silver aluminum sulfide (100) (Pna21, No. 33), film 6.6 angstroms in thickness by r2SCAN+D4 → calculated smallest direct gap 2.533 eV; vs measured: bulk AgAlS2 (I-42d): band gap 3.19 eV (single crystal, 300 K, thermoreflectance)
CdHfF6 (cadmium hafnium fluoride) (Fm-3m, No. 225), (001) surface, film 8.4 angstroms in thickness by HSE → calculated smallest direct gap 7.532 eV
In2SnSe (indium tin selenide) (I-42d, No. 122), (110) surface, film 4.5 angstroms in thickness by HSE → calculated smallest direct gap 1.791 eV
YBiV2O8 (I-4m2), (100) surface, 3.6 Å film by GGA-PBEsol → calculated smallest direct gap 3.311 eV; vs measured: bulk Bi0.5Y0.5VO4 (alloy, I41/amd): band gap 2.7 eV (diffuse reflectance onset)